Calculated properties

When unstrained CuInS2 (I-42d) is measured, the volume is 21.22 Å³/atom (diffraction). Within PET-MAD-S 1.6 (machine-learned potential), chalcopyrite CuInS$_{2}$ (#122) (+1% biaxial strain in the (001) plane) is found to have an average volume per atom of 21.3 A^3/atom.

Within MACE-MPA-0 (machine-learned potential), Sc5PtSb3 (P63/mcm) is found to have an average volume per atom of 21.7 A^3/atom.

Within MACE-MPA-0 (machine-learned potential), CoAuSn$_{8}$ (#21) is found to have an average volume per atom of 24.2 A^3/atom.

Within PBE, HfMo2N3 (P-3m1) is found to have an average volume per atom of 10.7 A^3/atom.

Within PBEsol, MgZnSn4O10 (Amm2) (+2% biaxial strain in the (001) plane) is found to have an average volume per atom of 13.5 A^3/atom.

SnSi$_{4}$C$_{5}$ (#160) was studied in PET-OMAD-S (machine-learned potential), where its average volume per atom equals 11.4 A^3/atom.

Within SevenNet-0 (machine-learned potential), Mg2AsO5 (Pnnm) (-3% uniaxial strain along [010]) is found to have an average volume per atom of 13.5 A^3/atom.

Within PBE, HfVCo$_{2}$Si$_{2}$ (#26) is found to have an average volume per atom of 13.3 A^3/atom.

Zn$_{2}$HfSiO$_{6}$ (#146) (at 4 GPa) was studied in r2SCAN, where its average volume per atom equals 9.8 A^3/atom.

Within PET-OMat-S (machine-learned potential), WNb$_{2}$ (#69) is found to have an average volume per atom of 17.5 A^3/atom.

Experiment gives Ta2O5 (Pmmm) a volume of 12.73 Å³/atom (diffraction). Within SevenNet-0 (machine-learned potential), Ta2O5 (Pmmn) is found to have an average volume per atom of 14.2 A^3/atom.

Within PBEsol, cubic CsGeCl3 (Pm-3m) is found to have an average volume per atom of 28.1 A^3/atom.